Calculated properties

* rhombohedral O12Ti3Y4 in R-3, no. 148: DFT-HSE06 calculated band gap 4.46 eV
* scheelite-type INaO4 in I41/a, no. 88, under biaxial strain of +1% in the (001) plane, other dimensions fixed: HSE06@PBE calculated smallest direct gap 3.992 eV
* monoclinic SSb5Y6 in C2/m, no. 12: PET-MAD-S 1.6 (machine-learned potential) bulk modulus 61 GPa
* full-Heusler Fe2GeTi in Fm-3m, no. 225: DFT-r2SCAN Poisson's ratio (Hill average) 0.238, longitudinal speed of sound in a polycrystal 7.270 km/s, transverse speed of sound in a polycrystal 4.265 km/s, elastic Debye temperature 618.1 K
* trigonal Eu2H6Zn in P-3m1, no. 164: DFT-HSE06 (remark: doubtful) calculated band gap 0.73 eV
* monoclinic molybdenum ditelluride (MoTe2) in C2/m, no. 12: r2SCAN+rVV10 volume 26.2 Å³/atom [measured: MoTe2 (P63/mmc): volume = 24.96 Å³/atom (diffraction)]
* TiNiSi-type CoMnSi: DFT-r2SCAN lattice constant a 5.765 Å, lattice constant b 3.705 Å, lattice constant c 6.748 Å, density 6.540 g/cm³, mean distance to the nearest neighbour 2.344 Å, shortest distance from Si to its first shell of neighbours 2.244 Å [measured: a = 5.819, b = 3.691, c = 6.853 Å (diffraction, on the paper's own axes)]
* tetragonal BeMgSe4Zn2 in I-42m, no. 121: DFT-HSE06 volume 22.2 Å³/atom
* La2Zn3In5 in C2: v2-sregTM density of states within about 0.2 eV of the Fermi level 0.263 states/eV per atom
* trigonal Cu3In4Ni5 in P3m1, no. 156: DFT (LDA) (remark: doubtful: it includes the strain energy of another functional's geometry) formation energy 0.01 eV/atom
* LiKPb2Cl6 in R3, on the lattice of LiAgPb2Cl6: MS1 calculated smallest direct gap 4.089 eV
* C3H8ClNO4 in P21/c, at 3 GPa: rVV10 electron effective mass 1.63 m_e
* PdTe2 in P-3m1, -1.5% biaxial strain in the (10-10) plane: DFT-HSE06 density of states within about 0.2 eV of the Fermi level 0.376 states/eV per atom, mean Fermi velocity 6.861 10⁵ m/s, energy relative to the unstrained cell 3.641 meV/atom, mean in-plane stress, positive in tension -1.522 GPa
* rhombohedral CaGeIn2O6 in R3, no. 146, 60% unlike-species pairs, R3 ordering: DFT-PBEsol electron effective mass 0.27 m_e
* tetragonal ordered Cd0.2Hg0.8S in I-4, no. 82: vdW-DF2 volume 29.4 Å³/atom
* monoclinic PbRhS in P21/c, no. 14: PET-MAD-S 1.6 (machine-learned potential) formation energy -0.49 eV/atom
* KH2PO3S in Cm, +2% biaxial strain in the (001) plane: DFT-PBEsol calculated band gap 4.51 eV
* monoclinic Al3AsInP2Sb in Cm, no. 8, +1% biaxial strain parallel to (100): DFT-HSE06 volume 24.6 Å³/atom
* CoCu3 in Pm-3m, spins up-up-down-down: WC magnetic moment 0.00 μB/atom
* cubic Cr3Pd in Pm-3n, no. 223, at the lattice parameters of V3Pd: r2SCAN+SOC largest spin moment on one atom 1.238 μB, largest orbital moment on one atom, in size 0.019 μB
* monoclinic CdGe2I2O2 in C2/m, no. 12: DFT-HSE06 calculated smallest direct gap 2.900 eV
* monoclinic C8HfMo2TaZr4 in C2/m, no. 12, -1% biaxial strain parallel to (001): PET-OMat-S (machine-learned potential) energy relative to the unstrained cell 3.920 meV/atom, mean in-plane stress, positive in tension -5.261 GPa
* tetragonal CoIn6La in P4/mmm, no. 123: HSE03 calculated band gap 0.00 eV
* tetragonal HfPt2Y in P4/mmm, no. 123: DFT-r2SCAN lattice constant a 3.318 Å, lattice constant c 7.185 Å, density 13.81 g/cm³, mean distance to the nearest neighbour 2.877 Å
* trigonal BaK2MnO8V2 in P-3m1, no. 164, -2% biaxial strain parallel to (11-20): DFT-PBEsol largest spin moment on one atom 3.873 μB, energy relative to the unstrained cell 6.029 meV/atom, mean in-plane stress, positive in tension -3.196 GPa
* triclinic Ag2CdSSnTe3 in P1, no. 1: DFT-HSE06 density 5.664 g/cm³, mean distance to the nearest neighbour 2.617 Å
* MnPtFeSn in F-43m, at 4 GPa: DFT-PBEsol density of states within about 0.2 eV of the Fermi level 0.400 states/eV per atom, mean Fermi velocity 4.729 10⁵ m/s, spin polarisation near the Fermi level 51.56 %, largest spin moment on one atom 3.262 μB
* Li3MgAl4 in P-4m2: DFT-PBEsol volume 16.8 Å³/atom
* CsScS2 in P63/mmc, at 0.5 GPa: DFT-HSE06 lattice constant a 3.865 Å, lattice constant c 15.79 Å, density 3.934 g/cm³, mean distance to the nearest neighbour 2.817 Å, shortest distance from Cs to its first shell of neighbours 3.405 Å, longest distance from Cs to its first shell of neighbours 3.405 Å
* triclinic C40H42 in P-1, no. 2, pressurized to 1 GPa: rVV10 electron effective mass 2.74 m_e
* orthorhombic AlIn2N2P in Imm2, no. 44: DFT-r2SCAN electron effective mass 0.09 m_e
* orthorhombic GeScSi in Cmcm, no. 63, at the lattice parameters of ScAlGe: r2SCAN+rVV10 density of states within about 0.2 eV of the Fermi level 0.361 states/eV per atom